{"formula": "Ca3Pt2Ga9", "sg": "Immm", "xc": "r²SCAN", "volume [Å³ per atom]": 18.8}
{"formula": "tetragonal BaRhAgSn₂", "sg": "#119", "xc": "r²SCAN", "average Bader volume per Ba atom [Å³]": 27.4, "average Bader volume per Rh atom [Å³]": 24.7, "average Bader volume per Ag atom [Å³]": 22.6, "average Bader volume per Sn atom [Å³]": 26.8}
{"formula": "tetragonal Ti₅MoBi₂", "sg": "#139", "xc": "r²SCAN", "ρλ along the worst axis [×10⁻¹⁶ Ω m²]": 17.6}
{"formula": "rhombohedral Na₃In₃GeO₈", "sg": "#166", "xc": "r²SCAN", "n(In 5s) per atom summed over filled states": 0.6, "occupied In 5s band center relative to the valence band maximum [eV]": -4.39, "n(In 5p) per atom summed over filled states": 0.7, "occupied In 5p band center relative to the valence band maximum [eV]": -2.75, "n(Ge 4s) per atom summed over filled states": 0.7, "occupied Ge 4s band center relative to the valence band maximum [eV]": -6.58}
{"formula": "monoclinic La₂NiGaO₆", "sg": "#14", "xc": "r2SCAN+U", "volume [Å³ per atom]": 11.7}
{"formula": "tetragonal ZnInGa₂", "sg": "#123", "xc": "r²SCAN", "ε_2^inter(0.5 eV)": 197, "ε_2^inter(0.75 eV)": 96, "ε_2^inter(1 eV)": 85, "ε_2^inter(1.25 eV)": 68, "ε_2^inter(1.5 eV)": 45, "ε_2^inter(2 eV)": 17}
{"formula": "tetragonal In₄BiTe₂", "sg": "#141", "xc": "r2SCAN+rVV10", "average Bader volume per In atom [Å³]": 28.4, "average Bader volume per Bi atom [Å³]": 35.5, "average Bader volume per Te atom [Å³]": 38.6}
{"formula": "hexagonal SrAuSb", "sg": "#187", "xc": "r2SCAN+rVV10", "volume [Å³ per atom]": 28.1, "lab value": "SrAuSb (P63/mmc): volume = 27.40 Å³/atom (diffraction)"}
{"formula": "La3CrIn3Ge2", "sg": "P-62m", "xc": "r²SCAN", "maximum spin moment within an atomic sphere [μB]": 3.64}
{"formula": "rhombohedral RbBiTeSe", "sg": "#160", "xc": "r2SCAN+rVV10 shifted to the HSE06 gap", "n_o(589 nm)": 4.43, "refractive index along the c axis at 589 nm": 3.45}
{"formula": "triclinic K₂Al₂O(PO₄)₂", "sg": "#2", "xc": "r²SCAN", "closest P–O contact distance [Å]": 1.49, "closest Al–O contact distance [Å]": 1.69, "closest K–O contact distance [Å]": 2.68}
{"formula": "orthorhombic Pd₂PtSi", "sg": "#69", "xc": "r²SCAN", "volume [Å³ per atom]": 14.5}
{"formula": "orthorhombic ordered Ta₀.₈₁₂₅Nb₀.₁₈₇₅", "sg": "#38", "xc": "r²SCAN", "ε_2^inter(3 eV)": 16, "ε_2^inter(5 eV)": 17}
{"formula": "hexagonal BaLaS₂", "sg": "#194", "xc": "r2SCAN+rVV10", "remark": "metallic, and in good metals electrons carry most of the heat", "B/G ratio": 1.81, "longitudinal elastic wave velocity (v_l) [km/s]": 4.68, "transverse speed of sound [km/s]": 2.64, "Debye-averaged speed of sound [km/s]": 2.94, "Debye temperature T_D [K]": 287, "κ_min [W/(m·K)]": 0.60}
{"formula": "tetragonal LaFeTh₂N₅", "sg": "#140", "xc": "r²SCAN", "average Bader volume per La atom [Å³]": 19.4, "average Bader volume per Fe atom [Å³]": 9.0, "average Bader volume per Th atom [Å³]": 17.4, "average Bader volume per N atom [Å³]": 13.6}
{"formula": "SnS2", "sg": "Ibam", "xc": "r2SCAN+rVV10", "average Bader volume per Sn atom [Å³]": 17.9, "average Bader volume per S atom [Å³]": 34.3}
{"formula": "CdS", "sg": "R3m", "xc": "r2SCAN + spin-orbit coupling", "magnitude of the valence-band spin splitting [meV]": 0.00, "spin splitting of the conduction band [meV]": 0.00}
{"formula": "monoclinic Se₂O₂F₂", "sg": "#5", "xc": "r2SCAN+rVV10", "conduction-band effective mass [m_e]": 1.10}
{"formula": "rhombohedral Cs₂Cd(SeO₃)₂", "sg": "#166", "xc": "r²SCAN", "n-type DOS effective mass [m_e]": 0.83, "N_C (300 K) [per cm³]": 1.9e+19, "energy offset of the second conduction band from the first [eV]": 0.83, "hole effective mass [m_e]": 7.8, "m*_DOS,h [m_e]": 25, "valence-band effective DOS at 300 K [per cm³]": 3.1e+21}
{"formula": "monoclinic AgPdZr₂F₁₁", "sg": "#12", "xc": "r2SCAN shifted to the HSE06 gap", "refractive index along the c axis at 589 nm": 1.54, "refractive index n along [010] at λ = 589 nm": 1.58, "refractive index at 589 nm normal to the bc plane": 1.62}
{"formula": "tetragonal Pr₅Mg₄₁", "sg": "#87", "xc": "r²SCAN", "mean atoms-in-molecules (AIM) charge on Pr [e]": 1.00, "mean atoms-in-molecules (AIM) charge on Mg [e]": -0.05}
{"formula": "rhombohedral DyZnPO", "sg": "#166", "xc": "r²SCAN", "mean atoms-in-molecules (AIM) charge on Dy [e]": 2.07, "mean atoms-in-molecules (AIM) charge on Zn [e]": 0.65, "mean atoms-in-molecules (AIM) charge on P [e]": -1.31, "mean atoms-in-molecules (AIM) charge on O [e]": -1.42}
{"formula": "orthorhombic NbNiAs₂", "sg": "#62", "xc": "r²SCAN", "n(Nb 4d) per atom summed over filled states": 4.4, "Nb 4d-band center vs. E_F (occupied states) [eV]": -3.10, "n(Ni 3d) per atom summed over filled states": 8.8, "Ni 3d-band center vs. E_F (occupied states) [eV]": -2.42, "n(As 4s) per atom summed over filled states": 1.6, "As 4s-band center vs. E_F (occupied states) [eV]": -12.01}
{"formula": "MgSi", "sg": "Cmcm", "xc": "r²SCAN", "volume [Å³ per atom]": 18.6}
{"formula": "rhombohedral MgIn₁₂Bi₆", "sg": "#166", "xc": "r2SCAN+rVV10", "unscreened plasma energy of the conduction electrons [eV]": 4.30, "lowest bare plasma energy over all polarisations [eV]": 4.00, "first (lowest) plasmon energy [eV]": 11.44, "plasmonic figure of merit −ε′/ε″ at 633 nm": 1.1, "solar absorptance of an opaque sample [%]": 20, "visible light transmittance of a 10 nm film [%]": 16}
{"formula": "orthorhombic Sc₂Zn₂In", "sg": "#65", "xc": "r²SCAN", "net spin moment [Bohr magnetons per atom]": 0.00}
{"formula": "Y3ZrCu4", "sg": "P4/mmm", "xc": "r²SCAN", "spectral reflectance R(λ) at 450 nm [%]": 36, "spectral reflectance R(λ) at 550 nm [%]": 42, "spectral reflectance R(λ) at 633 nm [%]": 47, "spectral reflectance R(λ) at 650 nm [%]": 49}
{"formula": "triclinic C₇H₉LiO₉S", "sg": "#2", "xc": "r2SCAN+rVV10", "n(S 3p) per atom summed over filled states": 1.3, "occupied S 3p band center relative to the valence band maximum [eV]": -7.72}
{"formula": "orthorhombic chromium monoboride", "xc": "r²SCAN", "spectral reflectance R(λ) at 450 nm [%]": 46, "spectral reflectance R(λ) at 550 nm [%]": 50, "spectral reflectance R(λ) at 633 nm [%]": 57, "spectral reflectance R(λ) at 650 nm [%]": 58}
{"formula": "hexagonal Ta₂ZnC", "sg": "#194", "xc": "r²SCAN", "volume [Å³ per atom]": 14.2}
{"formula": "monoclinic BaZnIrO₅", "sg": "#15", "xc": "r2SCAN shifted to the HSE06 gap", "refractive index at 589 nm normal to the bc plane": 3.42, "refractive index n along [010] at λ = 589 nm": 3.75, "refractive index along the c axis at 589 nm": 5.08}
{"formula": "triclinic C₁₄H₁₄CuN₈O₁₂", "sg": "#2", "xc": "r2SCAN+rVV10 shifted to the HSE06 gap", "n (λ = 589 nm, E at 26° to a)": 1.54, "refractive index at 589 nm at 46° to the c axis": 1.88, "index of refraction at 589 nm along a principal axis tilted 51° from b": 2.09}